DFT results

formula & space group & functional & remark & result & observed \\
\hline
Hf$_2$N$_2$S & P-3m1 & HSE06 & - & theoretical smallest direct gap 2.98 eV; density ρ 9.74 g/cm³; formation energy with respect to competing phases 17 meV/atom & - \\
CsFe(CO$_3$)$_2$ & R-3 & HSE06 & - & theoretical smallest direct gap 3.58 eV; density ρ 3.62 g/cm³ & - \\
Pb$_2$GaO$_3$Cl & R32 & HSE06+D3 & - & theoretical smallest direct gap 3.68 eV; density ρ 6.39 g/cm³; formation energy with respect to competing phases 251 meV/atom & - \\
orthorhombic BaF2 & Pnma & r²SCAN & - & theoretical smallest direct gap 7.75 eV & BaF2 (fluorite, Fm-3m): smallest direct gap 11.0 eV (single crystal, Γ15-Γ1 interband transition, above exciton peak, reflection spectra) \\
double perovskite Cs$_2$AgAuCl$_6$ & I4/mmm & HSEsol & - & theoretical smallest direct gap 1.58 eV; bandgap calculated with spin–orbit coupling (SOC) 1.57 eV; density ρ 4.46 g/cm³; formation energy with respect to competing phases -14 meV/atom & - \\
ZnCo$_4$O$_5$ (zinc cobalt oxide) & I-4 & r2SCAN+U & - & theoretical smallest direct gap 1.45 eV & - \\
KBaYWO$_6$ & F-43m & HSE06 & - & theoretical smallest direct gap 3.98 eV & - \\
RhTe$_6$I$_3$ & R-3c & HSE06 & - & theoretical smallest direct gap 1.44 eV & - \\
BeH$_2$ (beryllium hydride) & I-42d & HSE06 & - & theoretical smallest direct gap 7.09 eV & - \\
In2Ti2O5 & C2/m & HSE06 & - & theoretical smallest direct gap 0.81 eV; density ρ 4.57 g/cm³; formation energy with respect to competing phases 154 meV/atom & - \\
Cs$_4$NiO$_5$ (cesium nickel oxide) & P-1 & r2SCAN+U & - & theoretical smallest direct gap 0.46 eV & - \\
Sc3RhO6 & R-3 & HSE06 & - & theoretical smallest direct gap 3.87 eV & - \\
fcc lanthanum trihydride & - & HSE06 & - & theoretical smallest direct gap 0.43 eV & optical gap 1.87 eV \\
Ba$_2$Bi$_2$NiO$_6$ (barium bismuth nickel oxide) & Ccc2 & r2SCAN+U & - & theoretical smallest direct gap 1.14 eV & - \\
LiCuHgCl$_4$ (lithium copper mercury chloride) & I-4 & HSE06 & - & theoretical smallest direct gap 2.23 eV & - \\
PrMgIrSn & F-43m & HSE06 & 4f levels left out & theoretical smallest direct gap 1.10 eV & - \\
Ba2SeF2 & P-3m1 & r2SCANh & - & theoretical smallest direct gap 4.05 eV; density ρ 4.95 g/cm³ & - \\
CaMg2N2 & P-3m1 & HSE06 & - & theoretical smallest direct gap 3.30 eV & band gap 3.2 eV (trigonal P-3m1, powder, 300 K, diffuse reflectance) \\
LuOBr (lutetium oxybromide) & Pmmn & HSE06 & - & theoretical smallest direct gap 5.80 eV & - \\
Cd$_2$Ni$_3$F$_{15}$ (cadmium nickel fluoride) & P1 & r2SCAN+U & - & theoretical smallest direct gap 0.61 eV & - \\
Ca$_6$Y$_7$Sb$_3$O$_{24}$ & P-1 & HSE06 & - & theoretical smallest direct gap 5.21 eV & - \\
Zn2NCl & Pna21 & HSE06 & - & theoretical smallest direct gap 3.61 eV & band gap 3.21 eV \\
Sr$_3$Cr$_2$W$_2$O$_{12}$ (strontium chromium tungsten oxide) & R-3m & r²SCAN & - & theoretical smallest direct gap 1.16 eV & - \\
B1 silver bromide & - & HSEsol & - & theoretical smallest direct gap 3.76 eV & AgBr (phase not stated): smallest direct gap 4.44 eV (4.2 K, exciton peak plus binding energy, optical absorption) \\